gamma-molybdenum ditelluride, nonmagnetic calculation by r2SCAN+D4 → volume 26.3 Å³ per atom [experimental value: MoTe2 (P63/mmc): volume 24.96 Å³/atom (diffraction)]